Task: estimate the r2SCAN result for GaMn2V in I4/mmm (remark: doubtful).
Answer: density of states N(E) averaged over approximately EF ± 0.4 eV 0.470 states/eV per atom, spin polarization ratio near the Fermi energy 3.62 % and highest spin magnetic moment among all atomic sites 3.442 μB
When GaMn2V (Fm-3m) is measured, the ordered moment is -1.28 μB (for Mn, 295 K, neutron diffraction at room temperature).

Task: estimate the r2SCAN result for WO2 in I4/mmm.
Answer: density of states N(E) averaged over approximately EF ± 0.4 eV 1.286 states/eV per atom

Q: What does HISS+SOC give for Pb2CuAs3 in Cc?
A: The density of states N(E) averaged over approximately EF ± 0.4 eV is 0.095 states/eV per atom.

Task: estimate the LDA result for AgNa2PoF in P4/mmm.
Answer: density of states N(E) averaged over approximately EF ± 0.4 eV 0.104 states/eV per atom

Task: estimate the LDA result for Zn2MgSb2 in C2/m.
Answer: density of states N(E) averaged over approximately EF ± 0.4 eV 0.201 states/eV per atom

Q: What does r2SCAN+D3(BJ)-ATM give for In2CdY in C2/m?
A: The density of states N(E) averaged over approximately EF ± 0.4 eV is 0.340 states/eV per atom.

Q: What does r2SCAN give for Hf2Ti4CN3 in C2?
A: The density of states N(E) averaged over approximately EF ± 0.4 eV is 0.360 states/eV per atom, the highest phonon frequency at q = 0 for the cell used in the calculation is 666.8 cm-1 and the mixing enthalpy with respect to Immm HfTi2N2 and Immm HfTi2C2 is -22.08 meV atom⁻¹.

Q: What does optB88-vdW give for Ag7CuGe in Imm2?
A: The density of states N(E) averaged over approximately EF ± 0.4 eV is 0.279 states/eV per atom.

Q: What does BLYP give for AlInB2Sb2P2 in Pmm2?
A: The density of states N(E) averaged over approximately EF ± 0.4 eV is 0.347 states/eV per atom.

Task: estimate the PBEsol result for TiV5C4N2 in C2 (remark: doubtful: it relaxed to a cell whose proportions differ from the given one's by over 8%).
Answer: density of states N(E) averaged over approximately EF ± 0.4 eV 0.565 states/eV per atom, polycrystalline shear modulus in the Voigt-Reuss-Hill approximation 211.6 GPa, E_VRH 518.8 GPa, highest phonon frequency at q = 0 for the cell used in the calculation 727.5 cm-1, mixing enthalpy with respect to Immm Ti3C2N and Immm V3C2N 2.679 meV atom⁻¹ and isotropic Poisson ratio (VRH) 0.226

Task: estimate the r2SCAN result for CrMoPt4 in P4/mmm.
Answer: density of states N(E) averaged over approximately EF ± 0.4 eV 0.836 states/eV per atom and highest phonon frequency at q = 0 for the cell used in the calculation 284.7 cm-1

Task: estimate the OFR2 result for Al8Pt3Hg in Pm-3m (remark: doubtful).
Answer: density of states N(E) averaged over approximately EF ± 0.4 eV 0.401 states/eV per atom

Task: estimate the r2SCAN+SOC result for YMn2SnSi in Cmcm.
Answer: density of states N(E) averaged over approximately EF ± 0.4 eV 0.534 states/eV per atom, highest spin magnetic moment among all atomic sites 3.697 μB and highest atom-resolved orbital moment mL in absolute value 0.010 μB

Task: estimate the LDA result for Cu3S2 in R32.
Answer: density of states N(E) averaged over approximately EF ± 0.4 eV 0.691 states/eV per atom

Task: estimate the r2SCAN result for CrV5 in Cmmm.
Answer: density of states N(E) averaged over approximately EF ± 0.4 eV 1.321 states/eV per atom

Task: estimate the HISS result for Al6NiCo3Ti2 in I4mm (pressurized to 6 GPa).
Answer: density of states N(E) averaged over approximately EF ± 0.4 eV 0.271 states/eV per atom